Calculations on Y2AsSe (Pmmn) with r2SCAN yield an E$_{form}$ of -2.0 eV per atom.
With PBEsol, we obtain for Be$_{2}$Cd$_{2}$ZnHgS$_{6}$ (Cm) a compression modulus of 69 GPa.
Calculations on intermetallic NbCd$_{2}$ (P6/mmm) with HSE06 yield a computed energy gap of 0.0 eV.
With PBEsol, we obtain for the lithium barium strontium arsenide Li$_{2}$BaSrAs$_{2}$ (P-3m1) a hole effective mass (harmonic mean over directions) of 0.187 mₑ, a modulus of rigidity (Hill average) of 31.59 GPa, a modulus of elasticity (Hill average) of 75.34 GPa, a stiffness matrix element C11 of 90.48 GPa and a stiffness matrix element C12 of 17.02 GPa.
With HSE06, we obtain for Pd7Ga (Fm-3m) (on the lattice of Pd7Sn) a lowest optical-branch frequency at the BZ center (negative for an imaginary mode) of 40.54 cm^-1.
Calculations on W2V3 (Fmmm) with MACE-MPA-0 (machine-learned potential) yield a modulus of rigidity (Hill average) of 82.57 GPa, a modulus of elasticity (Hill average) of 223.4 GPa, a Hill-averaged Poisson ratio of 0.353, an isotropic aggregate V$_{P}$ of 5.560 km/s, a polycrystalline transverse sound velocity of 2.651 km/s and a Debye temperature from elastic wave velocities of 362.3 K.
With r2SCAN, we obtain for V4SiTe8 (F-43m) (remark: doubtful) a V/N of 27 A^3/atom.
With PET-OMat-S (machine-learned potential), we obtain for intermetallic ZnAg$_{3}$Zr$_{4}$Bi$_{4}$ (I4mm) an E$_{form}$ of -0.2 eV per atom.
With PBEsol, we obtain for GaAlP2 (P-4m2) (at 6 GPa) (remark: without LO-TO splitting) a highest-frequency Γ mode without LO–TO splitting of 470 cm^-1.
With PBEsol, we obtain for YNi$_{2}$GeP (I4mm) a room-temperature resistivity of 16 micro-ohm cm.
With r2SCAN, we obtain for Ga$_{3}$Al$_{2}$P$_{3}$As$_{2}$ (R3m) a hole effective mass (harmonic mean over directions) of 0.246 mₑ.
Calculations on La2Br4ICl (Amm2) (at 4 GPa) with PBEsol yield a V/N of 27 A^3/atom.
Calculations on the titanium niobium nitride TiNbN$_{2}$ (I4$_{1}$/amd) with PBEsol yield a density of states N(E) averaged over approximately E$_{F}$ ± 0.2 eV of 0.439 states/eV per atom.
Calculations on the gallium aluminum nitride Ga$_{2}$Al$_{3}$N$_{5}$ (R3m) (-2.4% (0001) biaxial strain) with HSE06 yield a computed energy gap of 4.2 eV. As measured, Al0.6Ga0.4N (alloy, wurtzite, P63mc) has a band gap of 4.72 eV (film, 295 K, optical transmission).
Calculations on intermetallic Au$_{3}$Sn$_{4}$ (C2/m) with r2SCAN (remark: without LO-TO splitting) yield a highest-frequency Γ mode without LO–TO splitting of 143 cm^-1.
Calculations on In$_{2}$GaAlSb$_{2}$P$_{2}$ (P1) with r2SCAN+SOC yield a hole effective mass (harmonic mean over directions) of 0.142 mₑ and an E$_{mix}$ (ref. In$_{2}$GaAlP$_{4}$ and In$_{2}$GaAlSb$_{4}$, both I-4) of 31.19 meV atom⁻¹.